Computed values

compound	symmetry	system	method	atomic volume [A^3/atom]	experiment
high-temperature clinoenstatite (magnesium metasilicate)	C2/c	+0.75% isotropic strain within the (001) plane	rigid-ion Morse (force field)	11.2	unstrained MgSiO3 (Pbca): volume 10.41 Å³/atom (diffraction)
IrPdSi2	P2_1/m	-	SevenNet-l3i5 (machine-learned potential)	14.9	-
Pb2ZrTiO6 (PZT 50/50)	Pmm2	relaxed from Pm	PBEsol+U	13.6	-
ordered Mg0.75Zn0.25O	Pm-3m	+1% isotropic strain within the (001) plane	LDA	9.5	-
Ti3SiO8	C2/m	-	CHGNet 0.3.0 (machine-learned potential)	10.0	-
RuCo2PdSi8	P4/mmm	2 GPa	PBE	14.0	-
Fe2Co3Ni	Cm	-	PBE	11.3	-
MgSnO3 (magnesium metastannate)	P4mm	-	PBE+D3(BJ)	13.9	-
VNiCu	Imm2	-	PET-OMat-S (machine-learned potential)	11.8	-
LiCrS2	C2/m	-	PBEsol	14.9	LiCrS2 (P-3m1): volume 15.57 Å³/atom (diffraction)
zinc-blende SiGe	F-43m	-0.75% biaxial strain in the (001) plane	PBEsol	21.3	-
D023 titanium trialuminide	-	-	PBEsol	15.4	-
beta-gallium(III) oxide	-	-	PET-OMat-S (machine-learned potential)	11.0	volume 10.44 Å³/atom (273 K, diffraction)
ordered Si2.5Ge0.5C2	R3m	-	PBEsol	11.9	-
W2NiCuAl4	P4/mmm	-0.8% isotropic strain within the (001) plane	PET-OMat-S (machine-learned potential)	14.1	-
MgIn2GeO6	P-6m2	-	PBE	12.5	-
ordered Ti0.5Zr0.5N	P-6m2	-	LDA	10.4	-
Nb5C2N3	R-3m	-	PET-OMAD-S (machine-learned potential)	10.8	-
C16 Zr2Ni	-	-	EAM (force field)	17.8	volume 18.32 Å³/atom (diffraction)
CuAl	P-6m2	-2.25% uniaxial deformation along [0001]	EAM (force field)	12.7	unstrained CuAl (C2/m): volume 14.03 Å³/atom (diffraction)
beta-tin(II) telluride	-	-	MACE-MPA-0 (machine-learned potential)	32.7	volume 31.45 Å³/atom (diffraction)
alpha-tin	Fd-3m	6 GPa	optB88-vdW	32.9	Sn (Fd-3m) at ambient pressure: volume 34.19 Å³/atom (diffraction)
MnFeCo4Ni2	P3m1	-	MEAM (force field)	11.3	-
Mg2PtAg	P4/mmm	-	PBEsol	16.5	-
PbMg4Se5	Imm2	-	MACE-MPA-0 (machine-learned potential)	29.4	-
GaAl2As3	P3m1	-	PET-OMat-S+D3(BJ) (machine-learned potential)	22.8	-
SnGe6Pb	P3m1	-	PET-OMat-S (machine-learned potential)	27.3	-
K2PbAs2	Ibam	-	PBE	36.8	-
VNbSe4	P-6m2	-	PBE+D3(BJ)	20.2	-
TiSiO4	Cmmm	-	r2SCAN	9.1	-
TiSnSe4	P3m1	1.5 GPa	PBE+D3(BJ)	22.4	-
NaInGeS4	P63	at 8 GPa	PET-OMAD-S (machine-learned potential)	23.2	-